First-principles data

Within LAK, gamma-Si3N4 [Fd-3m] (+0.8% uniaxial strain along [001]) is found to have a volume of 8.3 Å³ per atom. Measurements on unstrained Si3N4 (P63/m) find a volume of 10.40 Å³/atom (295 K, diffraction).
ZnCd2Se3 [P3m1, No. 156] (-1% axial strain in the [0001] direction) was studied in PET-OMAD-S (machine-learned potential), where its volume equals 26.1 Å³ per atom.
Within rVV10, 1T-TiSe2 [P-3m1, No. 164] is found to have a volume of 22.4 Å³ per atom. Experimentally, it has a volume of 21.60 Å³/atom (diffraction).
Within HSE06 hybrid DFT, Nb3CrC4 [Pm-3m, No. 221] ((001)-plane biaxial strain: -1%) is found to have a volume of 10.5 Å³ per atom.